Calculated properties

When BaSn2I6 [P-31m] is calculated with r²SCAN+rVV10, the magnetic moment per atom is 0.00 Bohr magnetons per atom.

We ran DD-r²SCANH with spin-orbit coupling on HgCl·H2O [C2] and found that its calculated band-gap energy is 5.23 eV.

We ran r²SCAN, of the electrons alone, at long wavelengths on Li2CN2 [I4/mmm] and found that its n is 1.620 and its linear birefringence is 0.414.

When MoReBe4 [F-43m] is calculated with linear response in PBEsol, the λep is 0.20.

When Zr2Pd2GaBi [P-4m2] is calculated with r2SCAN, the mass density is 8.87 g/cm3, the decomposition energy (negative if stable) is 5 meV per atom and the cohesion energy is 4.81 eV/atom.

We ran r2SCAN on KLa2Ta3O11 [P321] and found that its E_f is -3.24 eV/atom.

We ran r²SCAN+rVV10 on Ga2AlO2 [P-3m1] and found that its E_f is -1.94 eV/atom.

We ran r²SCAN with spin-orbit coupling, by independent particles and with the shift to HSE06's gap, where absorption reaches 1 per μm on Ba2HfS4 [I4/mmm] (gap: HSE06, wavelength: 589, thickness: 500) (remark: by direct transitions alone, 0.25 eV above the indirect gap) and found that its absorption onset (α = 1 μm⁻¹) with SOC is 1.87 eV.

We ran r2SCAN on Li6PbSi [P4/mmm] and found that its E_f is -0.30 eV/atom.

When Rh2InH2 [I4/mmm] is calculated with r2SCAN, the mass density is 10.28 g/cm3, the cohesion energy is 3.63 eV/atom and the DOS at EF is 0.367 per eV per atom.

In experiments on TlTaS3 (Pnma), the band gap is 0.78 eV (chain structure of edge-sharing double octahedra, powder, optical measurement). When TlTaS3 [Pnma] is calculated with r2SCAN, the calculated band-gap energy is 0.72 eV.

We ran r2SCAN on Ag3S8 [R-3] and found that its volume is 20.7 Å³ per atom.

When ZnTe (F-43m) is measured, the refractive index is 2.76 (at 1240 nm, 298 K). When sphalerite ZnTe is calculated with r²SCAN, of the electrons alone, at long wavelengths, the linear birefringence is 0.000 and the n is 2.798.

We ran r2SCAN on CaPt2ZnH [P4/mmm] and found that its E_f is -0.68 eV/atom.

When AcB3S6 [R3] is calculated with r2SCAN, the volume is 17.1 Å³ per atom.

We ran r2SCAN on BaLaFeO4 [I4mm] and found that its average electron effective mass is 24.45 m_e.